Calculated properties

According to r²SCAN+rVV10, GdBi2O4Br [P4/mmm] has a cell volume per atom of 17.4 A^3/atom. Experiment gives GdBi2O4Br (P4/mmm) a volume of 17.40 Å³/atom (diffraction).
According to r²SCAN+U+rVV10, VTiBr6 [P1, No. 1] has a formation energy from the elements of -1.24 eV atom⁻¹.
According to r²SCAN+D4, POF3 [R3m, No. 160] has a net spin moment of 0.00 μB per atom.
At the hybrid DFT (HSE06) level, NaPdF3 [Pnma] shows a computed energy gap of 3.84 eV.